CdCrF4 in I4/mcm
functional: PET-OMat-S (machine-learned potential)
remark: without LO-TO splitting
highest optical phonon frequency at Γ: 446 cm-1

NaLi3H8N4 in I-4
functional: HSE06@PBE
calculated E_g (direct): 4.275 eV

WSe3 in Pm-3m
functional: DFT (r2SCAN)
remark: without LO-TO splitting
highest optical phonon frequency at Γ: 230 cm-1

Heusler Cu2NiSn
functional: MS2
volume: 13.1 Å^3/atom
measured: volume 13.26 Å³/atom (diffraction)